Compound, Space group, Case, experimental value, Theory, Remark, Result
monoclinic Ca5Pt2(001), #15, 7.5 Å film, -, DFT (PBEsol), -, density of states within about 0.2 eV of the Fermi level 0.534 states/eV per atom
tetragonal CaNiGe(100), #129, 6.2 Å film, -, SCAN+rVV10, -, density of states within about 0.2 eV of the Fermi level 0.571 states/eV per atom
monoclinic InAuNiSn(010), #12, 10.3 Å film, -, DFT (PBEsol), -, surface energy 1.08 J/m2
Pb6Te3SeS2, Pmmm, -, -, PET-OMat-S (machine-learned potential), -, volume 31.8 Å³/atom
rhombohedral TiTaCo3Cu, #160, "substitutional niobium impurity at the titanium site (Nb_Ti), 1 in 4", -, HSE06 hybrid DFT, -, density of states within about 0.4 eV of the Fermi level 0.608 states/eV per atom
CaNi2Pd2Ga6, Amm2, -, -, optB88-vdW, doubtful: it includes the strain energy of another functional's geometry, formation energy -0.46 eV/atom
monoclinic Pd3Ag8(100), #12, 8.6 Å film, -, WC, -, density of states within about 0.2 eV of the Fermi level 0.265 states/eV per atom
tetragonal NbRhAu, #107, "neutral niobium-site vacancy (V_Nb), 27-atom cell, from the pure elements", -, r2SCAN+SOC, doubtful: it includes the strain energy of another functional's geometry, formation energy 2.32 eV
AuCu5, P-62m, "neutral Cu vacancy (next to 3 Au and 9 Cu), 36-atom cell, Cu-rich", -, MACE-MPA-0 (machine-learned potential), -, formation energy 0.81 eV
orthorhombic SrLaTi2O6, #31, -, -, r2SCAN+SOC, -, density of states within about 0.4 eV of the Fermi level 0.295 states/eV per atom
β-Be3N2(10-10), -, 9.8 Å film, "Be3N2 (Ia-3): band gap = 3.8 eV (film, ellipsometry)", HSE06 hybrid DFT, -, calculated band gap 3.95 eV
trigonal Mg3IrZn8, #156, "substitutional manganese impurity at the magnesium site (Mn_Mg) (next to 4 Mg and 12 Zn), 1 in 9", -, DFT (PBEsol), -, substitution energy 0.48 eV
chalcopyrite ZnSnN2, I-42d, "(110) surface, 5.0 Å film", -, AM05, -, ionization potential 5.12 eV
tetragonal ZrInSn2, #123, -, -, r2SCAN meta-GGA, -, lattice constant a 3.917 Å; lattice constant c 6.197 Å; density 7.743 g/cm³; mean distance to the nearest neighbour 3.032 Å; shortest distance between two atoms 2.965 Å
monoclinic Sc2Te3, #12, "neutral scandium self-interstitial (Sc_i), 30-atom cell, Te-rich", -, r2SCAN meta-GGA, -, formation energy 2.35 eV
trigonal Y3IrAg2(10-10), #164, 12.8 Å film, -, vdW-DF3-opt2, -, work function 3.58 eV
orthorhombic Zr2Cu3Al, #69, -, -, PET-OMat-S (machine-learned potential), -, volume 16.0 Å³/atom
FeRh2Al8, -, "(001) film, about 11 Å thick (on the ordered crystal's own axes)", -, DFT (PBEsol), not the ground state, density of states within about 0.2 eV of the Fermi level 0.295 states/eV per atom; largest spin moment on one atom 0.781 μB
cubic LaPt4Zn, #216, -, -, HSE06 hybrid DFT, -, density of states within about 0.4 eV of the Fermi level 0.291 states/eV per atom
hexagonal NbVNi6, #187, -, -, HSEsol, -, density of states within about 0.4 eV of the Fermi level 0.361 states/eV per atom; shear modulus (Hill average) 111.9 GPa; Young's modulus (Hill average) 292.5 GPa; highest zone-centre vibration of the computed cell 310.1 cm⁻¹; energy of mixing from VNi3 and NbNi3 in the P63/mmc structure 9.393 meV/atom; Poisson's ratio (Hill average) 0.307
monoclinic NiAuSn3(110), #14, 9.2 Å film, -, HISS, doubtful: it includes the strain energy of another functional's geometry, surface energy 0.48 J/m2
cubic CaIn5O8, #216, "neutral oxygen-site vacancy (V_O) (next to 1 Ca and 3 In), 56-atom cell", -, DFT (PBEsol), -, density of states within about 0.4 eV of the Fermi level 0.100 states/eV per atom
D022 TaPd3, #139, "substitutional molybdenum impurity at the palladium site (Mo_Pd) (site 1 of 2), 1 in 27", -, r2SCAN meta-GGA, -, density of states within about 0.4 eV of the Fermi level 0.448 states/eV per atom
V2W6CN7, P3m1, "P substituting for N (site 7 of 7), 4.76% P", -, r2SCAN-L, -, density of states within about 0.4 eV of the Fermi level 0.452 states/eV per atom